DFT results

Experimentally, MgZnO2 (alloy, P63mc) has a band gap of 4.5 eV (film). A (112̄0) slab of magnesium zinc oxide (MgZnO₂) (#160) (9.8 Å slab) was studied in DFT-PBEsol, where its calculated Eg equals 1.91 eV. A (001) slab of titanium selenide (TiSe) (≈9-Å-thick layer) was studied in DFT-r2SCAN, where its calculated Eg equals 0.00 eV.